First-principles data

trigonal Zn₆S₅Se (#156) by LDA -> volume 19.2 Å³/atom
BaCaTi2O6 (Imm2), -2% biaxial strain in the (001) plane by rigid-ion Morse (force field) (remark: doubtful) -> energy relative to the unstrained cell 11.24 meV/atom, mean in-plane stress, positive in tension -7.633 GPa
orthorhombic CaPbTi₂O₆ (#44) by PBE -> energy of formation -2.71 eV/atom
rhombohedral SbIn₃O₆ (#146) by PBE -> mean electron mass 1.19 m_e
cubic NbN (#225) by PBEsol (remark: doubtful) -> mean distance to the nearest neighbour 2.189 Å
M'-LuTaO4 (P2/c), +2% biaxial strain in the (001) plane by PBEsol -> volume 12.1 Å³/atom; vs observed: unstrained LuTaO4 (P2/c): volume 11.92 Å³/atom (diffraction)
Al2CS (R3m), -1% uniaxial strain along [11-20] by PET-OMAD-S (machine-learned potential) -> lowest optical phonon at the zone centre (negative if imaginary) 136.9 cm⁻¹
cubic PtMnSi (#216) by r2SCAN (remark: without LO-TO splitting) -> top optical phonon 249 cm-1
hexagonal NbCrAlC (#187), (11-20) biaxial strain, ε = +0.8% by PBEsol -> volume 12.8 Å³/atom
alpha-PbO2-type SnO₂ by PET-OMat-S (machine-learned potential) -> shear modulus (Hill average) 77.32 GPa, Young's modulus (Hill average) 200.9 GPa, Poisson's ratio (Hill average) 0.299, longitudinal speed of sound in a polycrystal 6.326 km/s, transverse speed of sound in a polycrystal 3.386 km/s, elastic Debye temperature 486.9 K; vs observed: SnO2 (P42/mnm): shear modulus 98 GPa (polycrystal, 293 K), Young's modulus 262 GPa (single crystal, Voigt-Reuss-Hill average of ultrasonic elastic constants), Poisson's ratio 0.29 (single crystal, Voigt-Reuss-Hill average of ultrasonic elastic constants), longitudinal speed of sound 7.05 km/s; SnO2 (rutile, P42/mnm): transverse speed of sound 3.818 km/s (298 K, Hill average from single-crystal constants, ultrasonic pulse), Debye temperature 563 K
orthorhombic MgInAlO₄ (#74), (001) biaxial strain, ε = -1.5% by PBEsol -> hole mass (harmonic mean over directions) 1.467 m_e, energy relative to the unstrained cell 3.624 meV/atom, mean in-plane stress, positive in tension -3.311 GPa
orthorhombic WReS₂Te₂ (#31) by rev-vdW-DF2 -> energy of formation -0.32 eV/atom